DFT results

At the r2SCAN level, ordered Mg0.5Zn0.5O (space group P3m1) (SL with (m, n) = (3, 3)) shows a volume of 12 Å³/atom.
At the r2SCAN+rVV10 level, alpha-Sn (space group Fd-3m) shows a volume of 35 Å³/atom. In the lab, it shows a volume of 34.19 Å³/atom (diffraction).
According to HSE06, Ti3Cu4Ga2 (space group P-62m) has a volume of 14 Å³/atom.
According to r2SCAN, In3GaPAs3 (space group P3m1) has a volume of 26 Å³/atom.
According to PET-OMat-S (machine-learned potential), Sc3SnC (space group Pm-3m) has a volume of 19 Å³/atom.
At the SevenNet-0 (machine-learned potential) level, Ga2Te3 (space group P2_1/m) shows a volume of 33 Å³/atom.
At the r2SCAN level, MgLu3O (space group Pm-3m) ((111) plane strained biaxially by +2%) shows a volume of 21 Å³/atom.
According to PBEsol, Sc6InN7 (space group Immm) has a volume of 11 Å³/atom.
According to r2SCAN+rVV10, PbZrO3 (space group P2_1/m) has a volume of 14 Å³/atom. When PbZrO3 (Pbam) is measured, the volume is 14.27 Å³/atom (100 K, diffraction).
According to r2SCAN, VCo3Al2 (space group P4/mmm) (+2.4% uniaxial strain along [001]) has a volume of 12 Å³/atom.
According to PBEsol, Al3GaC2O2 (space group Fmm2) (+0.8% axial strain in the [010] direction) has a volume of 11 Å³/atom.
At the MS0 level, InAl2GaP2Sb2 (space group Pm) shows a volume of 26 Å³/atom.
According to r2SCAN-L, Pd2AuIn (space group P4/mmm) has a volume of 17 Å³/atom.
At the MACE-MPA-0+D3(BJ) (machine-learned potential) level, Mg3Ga2O6 (space group R3m) shows a volume of 11 Å³/atom.
At the HSE06 level, Al2Sn2SeS3 (space group Fmm2) shows a volume of 25 Å³/atom.
At the PBEsol level, Ge2BiSbSe5 (space group Cm) shows a volume of 26 Å³/atom.